Calculated properties

| compound | symmetry | method | result | experimental value |
|---|---|---|---|---|
| LiZnSi | P-6m2 | r²SCAN | volume 15.2 Å³/atom | - |
| tetragonal Rb$_2$NaMnF$_6$ | I4/mmm, tetragonal | r²SCAN | energy of formation -3.04 eV/atom | - |
| cubic SrLaZnTaO$_6$ | F$\bar{4}$3m, cubic | HSE | theoretical band gap 4.89 eV | - |
| HgCr2Se4 | Fd-3m | r²SCAN+rVV10 | net moment 0.86 μB/atom | net moment = 0.857 μB/atom (give or take 0.1, at 2 K, by magnetometry, on a single crystal) |